| formula | symmetry | system | lab value | functional | remark | calculated smallest valence-to-conduction band gap at the same k-point [eV] |
|---|---|---|---|---|---|---|
| TlCuZrN₂ (thallium copper zirconium nitride) | P4̄m2, No. 115 | in the unit cell of TlCuTiN₂ | - | LDA | doubtful: the gap is so narrow that the bands may be crossed or inverted | 0.027 |
| BNO₂ | - | 2D slab, uniaxial ΔL/L_0 = -1% along the in-plane direction orthogonal to a shortest lattice vector | - | PBE0@PBE | - | 3.141 |
| spinel In₂O₄Zn | - | - | - | HSEsol | - | 2.636 |
| B2 AgCl | - | - | AgCl (Fm-3m): smallest direct gap 5.1 eV (roughly, at an unstated temperature, from the absorption edge) | GFN1-xTB (tight binding) | - | 2.571 |